triclinic CuWO4 (space group P-1) was studied in r2SCAN+rVV10, where its volume equals 10.9 Å³ per atom. As measured, it has a volume of 11.10 Å³/atom (diffraction).
Within DFT-PBE, SrCl (space group Fm-3m) is found to have an energy of formation of -1.57 eV per atom.
Within DFT-HSE06, NaLiSO4 (space group Cc) is found to have a volume of 12.6 Å³ per atom. When NaLiSO4 (P31c) is measured, the volume is 11.83 Å³/atom (296 K, diffraction).
Within DFT-HSE06, K2SiN2 (space group Ibam) is found to have a volume of 16.7 Å³ per atom.